Calculations on intermetallic Sc6Pd4AlIn (I4/mmm) with PET-OMat-S (machine-learned potential) (remark: without LO-TO splitting) yield a highest optical phonon frequency at Γ of 260 cm^-1. Calculations on intermetallic NiPt (R-3m) ((10-10) in-plane biaxial strain of +2.25%) with CHGNet 0.3.0 (machine-learned potential) (remark: without LO-TO splitting) yield a highest optical phonon frequency at Γ of 179 cm^-1. With DFT (PBEsol), we obtain for cesium lanthanum molybdenum oxide (CsLaMo2O8) (P-3m1) (remark: without LO-TO splitting) a highest optical phonon frequency at Γ of 948 cm^-1. With PET-MAD-S 1.6+D3(BJ) (machine-learned potential), we obtain for rubidium calcium chloride (RbCa2Cl5) (Immm) (remark: without LO-TO splitting) a highest optical phonon frequency at Γ of 271 cm^-1. Calculations on intermetallic NbCu2 (P6/mmm) (at a pressure of 12 GPa) with DFT (PBEsol) (remark: without LO-TO splitting) yield a highest optical phonon frequency at Γ of 282 cm^-1. Calculations on intermetallic NaAu (Fm-3m) with DFT-LDA (remark: without LO-TO splitting) yield a highest optical phonon frequency at Γ of 171 cm^-1. Calculations on rhombohedral Al4C3 (uniaxial strain ∥ [1-100]: -1.5%) with DFT (r2SCAN) (remark: without LO-TO splitting) yield a highest optical phonon frequency at Γ of 885 cm^-1. Measurements on Al4C3 (R-3m) find a highest zone-centre phonon of 864 cm⁻¹ (the highest of six Raman-active modes, at room temperature, by Raman spectroscopy, on a powder). With SevenNet-l3i5 (machine-learned potential), we obtain for NaTl2TaO4 (Cm) (remark: without LO-TO splitting) a highest optical phonon frequency at Γ of 795 cm^-1. Calculations on Hg2InAlI4 (P1) (+0.75% biaxial strain in the (001) plane) with DFT (PBEsol) (remark: without LO-TO splitting) yield a highest optical phonon frequency at Γ of 333 cm^-1. With DFT (r2SCAN), we obtain for Sr4NiPtCu2P4 (Imm2) (-1% biaxial strain in the (001) plane) (remark: without LO-TO splitting) a highest optical phonon frequency at Γ of 328 cm^-1. Calculations on In3Ga4P6As (R3m) ((0001) in-plane biaxial strain of -1.5%) with DFT (PBEsol) (remark: without LO-TO splitting) yield a highest optical phonon frequency at Γ of 380 cm^-1. With DFT (r2SCAN), we obtain for intermetallic BaCuZnSn (R3m) (same cell size and shape as BaCuZnAl) (remark: without LO-TO splitting) a highest optical phonon frequency at Γ of 230 cm^-1. Calculations on InGeTe2 (R-3m) with HISS (remark: without LO-TO splitting) yield a highest optical phonon frequency at Γ of 153 cm^-1. Calculations on manganese aluminum silicide (Mn4Al3Si) (P4/mmm) (+2.25% (001) biaxial strain, out-of-plane dimension fixed) with DFT (PBEsol) (remark: without LO-TO splitting) yield a highest optical phonon frequency at Γ of 341 cm^-1. With MACE-MPA-0 (machine-learned potential), we obtain for D022 VAl3 ([100] axis strained by +1.6%, remaining dimensions unchanged) (remark: without LO-TO splitting) a highest optical phonon frequency at Γ of 316 cm^-1. Calculations on Cs2GeP2 (Ibam) ((100) in-plane biaxial strain of -3.6%) with DFT (r2SCAN) (remark: without LO-TO splitting) yield a highest optical phonon frequency at Γ of 374 cm^-1. With PET-OMat-S (machine-learned potential), we obtain for RbNa5P2 (P3m1) (remark: without LO-TO splitting) a highest optical phonon frequency at Γ of 236 cm^-1. With DFT (r2SCAN), we obtain for Ba3Zr2PbO9 (P-3m1) (remark: without LO-TO splitting) a highest optical phonon frequency at Γ of 774 cm^-1. Calculations on orthorhombic Sb2S3 with PET-OMat-S+D3(BJ) (machine-learned potential) (remark: without LO-TO splitting) yield a highest optical phonon frequency at Γ of 324 cm^-1. With SevenNet-l3i5+D3(BJ) (machine-learned potential), we obtain for HgIn4As4Se (R3m) (same cell size and shape as HgIn4As4S) (remark: without LO-TO splitting) a highest optical phonon frequency at Γ of 220 cm^-1. With DFT (PBEsol), we obtain for gallium oxide (GaO) (Immm) (remark: without LO-TO splitting) a highest optical phonon frequency at Γ of 564 cm^-1. Calculations on Au2CdSiTe4 (I-42m) with DFT (r2SCAN) (remark: without LO-TO splitting) yield a highest optical phonon frequency at Γ of 330 cm^-1. With hybrid DFT (HSE06), we obtain for intermetallic Nb4Au (Fmmm) (remark: without LO-TO splitting) a highest optical phonon frequency at Γ of 183 cm^-1. Calculations on vanadium tantalum carbide (VTaC) (R3m) with hybrid DFT (HSE06) (remark: without LO-TO splitting) yield a highest optical phonon frequency at Γ of 692 cm^-1.